Calculations on the (010) surface of M'-YTaO4 (P2/c) (16.3 Å film) with PW91 yield a calculated E<sub>g</sub>^dir of 4.244 eV. Experimentally, bulk YTaO4 (C2/c) has an optical gap of 5.0 eV (single crystal, absorption edge from Tauc plots of polarized transmittance).
With PBE, we obtain for the (001) surface of NiO (Fm-3m) (12.6 Å film) (remark: not the ground state; doubtful: the run may have ended in a false, metastable or unconverged electronic or spin state) a net magnetization of 0.65 μB per atom.
Calculations on Ca<sub>2</sub>Ti<sub>2</sub>MnO<sub>8</sub> (C2/m, #12) with PBEsol yield a cell parameter a of 11.03 Å, a b-axis lattice constant of 6.027 Å and a c of 4.921 Å.
Calculations on Zn<sub>5</sub>SeTe<sub>4</sub> (R3m, #160) with Stillinger-Weber (force field) (remark: without LO-TO splitting) yield a highest Γ-point phonon frequency of 305 cm⁻¹.
Calculations on the (11-20) surface of Mg3ZnO4 (R-3m) (7.6 Å film) with PBE+D3(BJ) yield a VBM depth below vacuum of 4.31 eV.
Calculations on the Ga<sub>2</sub>AuBi<sub>3</sub> (11-20) surface (P6/mmm, #191) (10.9 Å film) with PET-OMat-S (machine-learned potential) yield a surface energy σ of 0.20 J m-2.
With PBEsol+D3(BJ), we obtain for a nanosheet of cadmium chloride (CdCl<sub>2</sub>) (R-3m, #166) (1 layer) a calculated E<sub>g</sub>^dir of 3.891 eV. As measured, bulk CdCl2 (R-3m) has a band gap of 6.4 eV (single crystal, near-normal-incidence reflectance).
Calculations on Fe3Ni2 (C2/m) with PBEsol yield a net magnetization of 1.75 μB per atom. As measured, Fe0.6Ni0.4 (alloy, Fm-3m) has a saturation moment per atom of 1.78 μB (magnetisation).
With PBE, we obtain for Ti substituting for W (next to 10 Si) in W3MoGeSi7 (Amm2) (1 in 6) a substitution energy of -0.40 eV.
With r2SCAN, we obtain for the point defect Fe<sub>Pd</sub> in PdCd<sub>3</sub> (Pm-3m, #221) (1 in 8) a substitution energy of 1.97 eV.
Calculations on the (100) surface of γ-TiCu (P4/nmm) (4.7 Å film) with PBE yield a surface energy σ of 2.00 J m-2.
Calculations on a nanosheet of In<sub>6</sub>Te<sub>2</sub>Se<sub>3</sub>S (Cm, #8) (2 layers) with PBE+D3(BJ) yield an energy of cleavage of 0.31 J m-2.
Calculations on B2 CoFe with PBE yield a net magnetization of 2.28 μB per atom. In experiments on it, the saturation moment per atom is 2.35 μB (CsCl type (B2), atomically ordered).
With r2SCAN, we obtain for the β-silicon nitride (0001) surface (P6<sub>3</sub>/m, #176) (5.9 Å film) (remark: doubtful: it includes the strain energy of another functional's geometry) a surface energy σ of 2.89 J m-2. In the lab, Si3N4 (phase not stated) shows a mean surface energy of 1.8 J/m² (clean powder).
With rVV10, we obtain for the (110) surface of YSc2In2N5 (C2/m) (9.4 Å film) (remark: doubtful: it includes the strain energy of another functional's geometry) a surface energy σ of 2.11 J m-2.
With PET-MAD-S 1.6 (machine-learned potential), we obtain for MgHg<sub>2</sub>ZnS<sub>4</sub> (P3m1, #156) a volume per atom of 23.5 A^3/atom.